{"compound": "CsGeO6I", "space_group": "No. 149", "method": "DFT-PBEsol", "remark": "doubtful: two programs disagree under PBEsol", "harmonic average of the effective mass of holes over crystal directions [m₀]": 2.777}
{"compound": "Mg2Sc6O (magnesium scandium oxide)", "space_group": "No. 225", "system": "ε_biax = -1.5% in the (110) plane", "method": "HSE12s", "average volume per atom [Å3/atom]": 21}
{"compound": "Nb11W intermetallic", "space_group": "No. 71", "system": "external pressure of 20 GPa", "method": "DFT-PBEsol", "average volume per atom [Å3/atom]": 16}
{"compound": "LiNbN2 (lithium niobium nitride)", "space_group": "No. 166", "method": "RPA@r2SCAN", "ΔHf [eV per atom]": -0.7}
{"compound": "Ca4Hf3TiO11 (calcium hafnium titanium oxide)", "space_group": "No. 6", "method": "DFT (r2SCAN)", "average volume per atom [Å3/atom]": 13}
{"compound": "Ag2CuPTe4", "space_group": "I-4", "method": "PET-MAD-S 1.6 (machine-learned potential)", "ΔHf [eV per atom]": 0.0}
{"compound": "C40H60N2O6", "space_group": "P-1", "system": "at 2 GPa", "measured": "C40H60N2O6 (P-1): optical gap 1.91 eV (film, optical absorption)", "method": "HSE06+D3(BJ)", "theoretical Eg^dir [eV]": 1.673}
{"compound": "C6H8Br2N2Ni", "space_group": "P2/c", "method": "hybrid DFT (HSE06)", "theoretical electronic band gap [eV]": 3.6}